According to TM, monoclinic C4H16Cl4FeN2 (P2_1/c, No. 14) has a largest local spin magnetic moment μ_spin of 3.446 μ_B.
At the HSE06 level, LuVO3 perovskite (external pressure of 15 GPa) shows a largest local spin magnetic moment μ_spin of 1.839 μ_B. In experiments on LuVO3 (Pnma) at ambient pressure, the ordered moment is 1.2 μB (single crystal, for V, single-crystal neutron diffraction and spherical neutron polarimetry).
At the HSE06 level, rhombohedral MgFeCl6 (R-3, No. 148) (alternating spin-up and spin-down (0001) planes) shows a largest local spin magnetic moment μ_spin of 2.285 μ_B.
According to HSEsol, MoBr3 (Pm-3m) (remark: not the ground state; doubtful: the result may owe much to the strain of another method's geometry) has a largest local spin magnetic moment μ_spin of 2.419 μ_B.
At the r²SCAN level, trigonal PbMn2F6 (P-31m, No. 162) (alternating spin-up and spin-down (0001) planes) shows a largest local spin magnetic moment μ_spin of 4.607 μ_B and a ΔE vs. FM start of -0.73 meV per Mn atom.
At the GGA-PBEsol level, Ru2Ir9Co (P4/mmm) (+1.2% biaxial strain in the (001) plane) (remark: doubtful) shows a largest local spin magnetic moment μ_spin of 0.615 μ_B.
At the HSE06 level, rhombohedral CdFeC2O6 (R-3, No. 148) (alternating spin-up and spin-down (10-11) planes) shows a largest local spin magnetic moment μ_spin of 3.601 μ_B.
According to rSCAN, tetragonal TiVF6 (I4/mmm, No. 139) has a largest local spin magnetic moment μ_spin of 2.383 μ_B.
According to r²SCAN, triclinic C14H8CuN6O2 (P-1, No. 2) (external pressure of 3 GPa) has a largest local spin magnetic moment μ_spin of 0.553 μ_B.
At the rev-vdW-DF2 level, HfTiBr6 (P-31m) (+3% biaxial strain in the (11-20) plane) (remark: doubtful: the k-mesh, or the interpolation on it, may be too coarse) shows a largest local spin magnetic moment μ_spin of 0.534 μ_B.
At the MVS level, cubic Ni2SiO4 (Fd-3m, No. 227) (uniaxial strain ∥ [111]: -1.5%, transverse dimensions constant) shows a largest local spin magnetic moment μ_spin of 1.669 μ_B. When unstrained Ni2SiO4 (Pnma) is measured, the ordered moment is 2.03 μB (for Ni, 2 K, neutron powder diffraction).
At the HSEsol level, UNTe (P4/nmm) shows a largest local spin magnetic moment μ_spin of 0.972 μ_B.
At the HSE06 level, trigonal FeGa2S4 (alternating spin-up and spin-down (0001) planes) shows a largest local spin magnetic moment μ_spin of 3.552 μ_B.
According to HSEsol, Ta2ReS4Se2 (P3m1) has a largest local spin magnetic moment μ_spin of 0.649 μ_B.
According to r²SCAN, monoclinic MgVF6 (C2/m, No. 12) (+2% (100) biaxial strain) has a largest local spin magnetic moment μ_spin of 0.836 μ_B, a strain energy of 2.992 meV atom⁻¹ and a mean in-plane normal stress in the tension-positive convention of 1.748 GPa.
According to vdW-DF2, tetragonal CrPt5 (P4/mmm, No. 123) (+1% (001) biaxial strain) (remark: doubtful) has a largest local spin magnetic moment μ_spin of 2.278 μ_B, a strain energy of 3.515 meV atom⁻¹ and a mean in-plane normal stress in the tension-positive convention of -0.906 GPa.
According to PBEsol+U, Eu2H3F (P-3m1) has a largest local spin magnetic moment μ_spin of 6.730 μ_B.
At the vdW-DF-C09 level, rhombohedral ScBi2FeO6 (R-3, No. 148) shows a largest local spin magnetic moment μ_spin of 3.893 μ_B.
According to HSE12, orthorhombic MnBAsO (Pmc2_1, No. 26) (external pressure of 6 GPa) has a largest local spin magnetic moment μ_spin of 4.083 μ_B.
According to HSE06, triclinic Li2PbMnCl6 (P-1, No. 2) (120° spiral magnetic order) has a largest local spin magnetic moment μ_spin of 4.549 μ_B and an energy difference ΔE with respect to the FM-initialised solution of -0.320 meV per Mn atom.
According to rev-vdW-DF2, trigonal HfZrVS6 (P3m1, No. 156) (sheared by +6.75% between the [11-20] and [1-100] axes) has a largest local spin magnetic moment μ_spin of 1.097 μ_B, a strain energy of 12.49 meV atom⁻¹ and a tangential stress of 3.292 GPa.
According to r²SCAN, Li2MnZrSe4 (P2/m) (spins alternating (100) planes) has a largest local spin magnetic moment μ_spin of 4.398 μ_B and a ΔE vs. FM start of -10.56 meV per Mn atom.
At the PBE+U level, orthorhombic Ca3EuBi16 (Imm2, No. 44) shows a largest local spin magnetic moment μ_spin of 6.750 μ_B.
According to HSE06, monoclinic In2MnZr2S6 (C2/m, No. 12) has a largest local spin magnetic moment μ_spin of 4.415 μ_B.
At the PBEsol+U level, cubic perovskite KMnCl3 (-2% (111) biaxial strain) shows a largest local spin magnetic moment μ_spin of 4.539 μ_B, a strain energy of 3.617 meV atom⁻¹ and a mean in-plane normal stress in the tension-positive convention of -1.176 GPa. Experiment gives unstrained KMnCl3 (α, Pnma) an ordered moment of 4.6 μB (for Mn).
According to GGA-PBEsol, monoclinic Rh2Co (Cm, No. 8) (ferromagnetic alignment) has a largest local spin magnetic moment μ_spin of 1.853 μ_B, a density of states N(E) averaged over approximately EF ± 0.4 eV of 1.339 states/eV per atom and a spin polarization around the Fermi energy of -0.81 %.
At the PBEsol+U level, cubic MgMnF6 (Fm-3m, No. 225) (ferromagnetic alignment) shows a largest local spin magnetic moment μ_spin of 2.873 μ_B.
At the HSEsol level, Ce2Cu2O2TeS (Imma) shows a largest local spin magnetic moment μ_spin of 0.964 μ_B.
According to HSE06, wurtzite-stannite Cu2MnGeSe4 has a largest local spin magnetic moment μ_spin of 4.468 μ_B.
According to HSE06, trigonal CuRhF6 (P-3, No. 147) (remark: doubtful) has a largest local spin magnetic moment μ_spin of 1.202 μ_B.
At the vdW-DF-C09 level, C6H18Cr2N12 (R-3) (+1.6% uniaxial strain along [1-100]) shows a largest local spin magnetic moment μ_spin of 2.853 μ_B.
At the GGA-PBEsol level, Sr3Fe3Si2NbO14 (P321) (spins parallel) (remark: doubtful: differences from other cells or methods may come from unequal k-meshes, smearings or other settings) shows a largest local spin magnetic moment μ_spin of 3.549 μ_B. Measurements on Sr3Fe3Si2NbO14 (P321) find an ordered moment of 3.87 μB (for Fe, 1.8 K, neutron powder diffraction).